First-principles data

compound & space group & system & method & remark & result & lab value \\
\hline
cubic Fe (iron) & Fm-3m, cubic & - & DFT (PBE) & doubtful & DOS within ~0.2 eV of EF 1.736 states/eV per atom; average vF 3.573 10⁵ m/s; shear modulus (VRH average) 171.5 GPa; polycrystalline Young's modulus (Hill) 429.0 GPa; elastic stiffness c11 423.9 GPa; elastic stiffness c12 218.3 GPa & Fe (Im-3m): shear modulus = 80.26 GPa (298 K, 99.9% Fe), Young's modulus = 211.4 GPa (293 K, soft) \\
Rh2O3(III)-type indium oxide & - & (001)-plane biaxial strain: +3%, cell clamped out of plane & DFT (PBE) & doubtful & strain energy 21.39 meV per atom & - \\
orthorhombic SiGe7 & Pmm2, orthorhombic & sheared by +2.25% between the [100] and [010] axes & MACE-MPA-0 (machine-learned potential) & - & strain energy 1.101 meV per atom; tangential stress 0.682 GPa & - \\
BeIn2P2S & P-6m2 & - & DFT (PBE) & doubtful: the gap is so narrow that the bands may be inverted & conduction-band effective mass 0.36 mₑ & - \\
cubic VC (vanadium carbide) & Fm-3m, cubic & fixed TaC cell & PW91 & - & DOS within ~0.2 eV of EF 0.782 states/eV per atom; average vF 3.624 10⁵ m/s; maximum local spin moment 0.000 μ_B & - \\
trigonal GeSe2 (germanium diselenide) & P-3m1, trigonal & - & DFT (LDA) & - & DOS(EF) 0.340 states/eV per atom; average vF 3.420 10⁵ m/s; energy relative to the I-42d phase 49.56 meV per atom & - \\
orthorhombic NbTiGe2Si2 & F222, orthorhombic & - & PET-MAD-S 1.6 (machine-learned potential) & - & bulk modulus K 139 GPa & - \\
BaPd2PSb & P4mm & +1% biaxial strain in the (001) plane & DFT (PBE) & - & ε⊥ (normal to the (001) plane) -0.997 % & - \\
rhombohedral Au2In5Sb7 & R3m, rhombohedral & fixed In5Ga2Sb7 cell & DFT (PBE) & - & DOS within ~0.4 eV of EF 0.345 states/eV per atom & - \\
ScIn4Al3N8 & Pm & on the lattice of ScGa4Al3N8 & DFT (PBEsol) & - & computed minimum direct energy gap 1.264 eV & - \\
beta-indium monoselenide & - & (0001)-plane biaxial strain: +1.6%, cell clamped out of plane & MACE-MPA-0+D3(BJ) (machine-learned potential) & - & strain energy 4.298 meV per atom; direction-averaged in-plane stress σip (positive for tension) 1.357 GPa & - \\
orthorhombic TiSi (titanium monosilicide) & Cmmm, orthorhombic & -1% [010] uniaxial strain & DFT (PBEsol) & - & DOS within ~0.2 eV of EF 0.553 states/eV per atom; strain energy 0.480 meV per atom; axial stress under uniaxial loading (tensile positive) -1.079 GPa & - \\
monoclinic Al8P3As5 & Cm, monoclinic & Cm site ordering, fraction of unlike pairs = 33% & PET-MAD-S 1.6 (machine-learned potential) & - & total energy with respect to the Cm configuration with 46% unlike-atom pairs -0.233 meV per atom & - \\
TaV4N5 & P-6m2 & - & DFT (PBEsol) & - & crystal density 8.510 g/cm3; average nearest-neighbour interatomic distance 2.072 Å; cell length a 2.768 Å; unit cell dimension c 13.37 Å; mean bond length between the V site and its 6 nearest neighbours 2.061 Å & - \\
NiI2 & C2/m & - & rVV10 & - & smallest first-neighbour distance of iodine 2.761 Å; longest I bond length in the first coordination shell 2.772 Å & - \\
Mg3ZnO4 & I4/mmm & - & SevenNet-l3i5 (machine-learned potential) & - & E_form -2.36 eV/atom & - \\
trigonal Hg3S2Se & P3m1, trigonal & - & MACE-MPA-0+D3(BJ) (machine-learned potential) & - & elastic stiffness c44 8.93 GPa; isotropic Poisson ratio (VRH) 0.398; longitudinal wave velocity of the polycrystalline aggregate 2.957 km/s; transverse elastic wave velocity in the polycrystal 1.216 km/s; θD from elastic constants 136.1 K & - \\
MnCoNi6 & R-3m & - & DFT (PBEsol) & - & average volume per atom 10.7 Å3/atom & - \\
cubic ScB12 (scandium dodecaboride) & Fm-3m, cubic & (110) biaxial strain, ε = -1.5% & LAK & - & computed Eg 0.00 eV & unstrained ScB12 (phase not stated): band gap = 0 eV (a metal, no gap) \\
trigonal Cd4SSe2Te & P3m1, trigonal & (0001) biaxial strain, ε = +1% & hybrid DFT (HSE06) & - & computed minimum direct energy gap 0.681 eV & - \\
RuCo & R-3m & - & DFT (r2SCAN) & not the ground state; doubtful & E_form 0.23 eV/atom & - \\
tetragonal GeSi4C5 & I-4m2, tetragonal & +2.4% [110] uniaxial strain & GFN1-xTB (tight binding) & - & average volume per atom 11.6 Å3/atom & - \\
Sn3S4Se2 & - & 2D form, in-plane uniaxial ε = +1.5%, ⊥ shortest lattice translation & HSE06@PBE & - & computed Eg 1.59 eV & - \\
orthorhombic Cs4HFBr2 & Cmmm, orthorhombic & (010) biaxial strain, ε = -1.2% & DFT (PBE) & - & conduction-band effective mass 0.76 mₑ & - \\
CrB-type ZrCu & - & - & MS2 & - & DOS within ~0.2 eV of EF 0.899 states/eV per atom & - \\
rhombohedral ZnCsAs3O6 & R3, rhombohedral & - & DFT (PBEsol) & - & lowest zone-centre optic mode frequency (negative when imaginary) 56.43 cm-1 & - \\
tetragonal VTaCu6Se8 & P-4m2, tetragonal & (001) biaxial strain, ε = -1% & DFT (PBEsol) & - & cell length a 7.783 Å; unit cell dimension c 5.586 Å; crystal density 6.110 g/cm3; average nearest-neighbour interatomic distance 2.384 Å; smallest first-neighbour distance of copper 2.367 Å; longest Cu bond length in the first coordination shell 2.423 Å & - \\
2H-silicon carbide & P63mc, hexagonal & (0001) biaxial strain, ε = +1.5% & Vashishta (force field) & without LO-TO splitting & ω_max(Γ) 993 cm-1 & unstrained SiC (3C (zinc blende), F-43m): highest zone-centre phonon = 797.5 cm⁻¹ (292 K, FTIR reflectance) \\
monoclinic Ga2PAs & Cm, monoclinic & (100) biaxial strain, ε = -1% & DFT (r2SCAN) & - & cell length a 13.06 Å; cell parameter along the b axis 3.890 Å; unit cell dimension c 11.00 Å; crystal density 4.822 g/cm3; average nearest-neighbour interatomic distance 2.372 Å; smallest first-neighbour distance of phosphorus 2.350 Å & - \\
Ga2TaNbO8 & I-4m2 & - & MACE-MPA-0 (machine-learned potential) & without LO-TO splitting & ω_max(Γ) 895 cm-1 & - \\
BaSrZr2O6 & Pmm2 & -3% uniaxial strain along [100], other dimensions held & DFT (PBEsol) & - & strain energy 13.81 meV per atom; axial stress under uniaxial loading (tensile positive) -9.821 GPa & - \\
Cs2Pb2Cl3Br3 & Pmmm & +2.4% uniaxial strain along [010], other dimensions held & DFT (PBEsol) & - & hole effective mass mh* harmonically averaged over directions 0.163 mₑ; strain energy 3.011 meV per atom; axial stress under uniaxial loading (tensile positive) 1.122 GPa & - \\